1. NaLaSn2Se4 (P2/m): r²SCAN+rVV10 mean atomic volume 28 Å³ per atom
2. Zn2AsCl (I-42d): r2SCAN meta-GGA mean atomic volume 23 Å³ per atom
3. ScGa2AlS6 (C2/c): r2SCAN meta-GGA mean atomic volume 20 Å³ per atom
4. MoSi2-type FeAl2: r2SCAN meta-GGA mean atomic volume 13 Å³ per atom
5. Ga27As25N2 (R3m): r2SCAN meta-GGA mean atomic volume 22 Å³ per atom
6. La4AsSeS2 (P2/m): r²SCAN+rVV10 mean atomic volume 27 Å³ per atom
7. TlAgNpCl6 (P-31c): r²SCAN+rVV10 mean atomic volume 31 Å³ per atom
8. C3H12NNaO8P2 (P-1): r²SCAN+rVV10 mean atomic volume 9 Å³ per atom; vs lab value: volume 8.98 Å³/atom (120 K, diffraction)
9. Pd15CuIn4 (P4/mmm): r2SCAN meta-GGA mean atomic volume 16 Å³ per atom
10. Sc2AsTe (R-3m): r2SCAN meta-GGA mean atomic volume 23 Å³ per atom
11. AgGa4Se7 (Pmn21): r²SCAN+rVV10 mean atomic volume 27 Å³ per atom
12. PbMnBr6 (P-31m): r²SCAN+U+rVV10 mean atomic volume 33 Å³ per atom
13. Y2FeNpO8 (Cmmm): r²SCAN+U mean atomic volume 14 Å³ per atom
14. CaRhF6 (R-3): r2SCAN meta-GGA mean atomic volume 15 Å³ per atom
15. NiRh2Zn8 (Immm): r2SCAN meta-GGA mean atomic volume 14 Å³ per atom
16. SrCaPd2Zn2 (P-3m1): r2SCAN meta-GGA mean atomic volume 22 Å³ per atom
17. LaZn3Ga (I4mm): r2SCAN meta-GGA mean atomic volume 19 Å³ per atom
18. SrGa4S7 (Pmn21): r2SCAN meta-GGA mean atomic volume 23 Å³ per atom
19. Y3MnAu5 (R-3): r2SCAN meta-GGA mean atomic volume 21 Å³ per atom; vs lab value: volume 20.97 Å³/atom (293 K, diffraction)
20. Cs3Ca2F7 (I4/mmm): r2SCAN meta-GGA mean atomic volume 20 Å³ per atom
21. LaAg6Sn6 (Immm): r2SCAN meta-GGA mean atomic volume 22 Å³ per atom
22. NiP3O9 (P212121): r²SCAN+U mean atomic volume 11 Å³ per atom
23. ScNiRh4In2 (P4/mmm): r2SCAN meta-GGA mean atomic volume 15 Å³ per atom
24. ZrMn3Rh4 (Im-3m): r2SCAN meta-GGA mean atomic volume 15 Å³ per atom
25. ordered W0.75Mo0.25 (Cm): r2SCAN meta-GGA mean atomic volume 16 Å³ per atom
26. ScTaGa (P4/nmm): r2SCAN meta-GGA mean atomic volume 19 Å³ per atom
27. KBa2BiO5 (Immm): r2SCAN meta-GGA mean atomic volume 19 Å³ per atom
28. MgAu12Al6 (R-3): r2SCAN meta-GGA mean atomic volume 17 Å³ per atom
29. TaV3C (Pnma): r2SCAN meta-GGA mean atomic volume 12 Å³ per atom
30. C4H8ClLiO2 (P212121): r²SCAN+rVV10 mean atomic volume 9 Å³ per atom; vs lab value: volume 9.82 Å³/atom (100 K, diffraction)
31. AgPaSe3 (C2/m): r²SCAN+rVV10 mean atomic volume 27 Å³ per atom
32. WMoRh (I4mm): r2SCAN meta-GGA mean atomic volume 15 Å³ per atom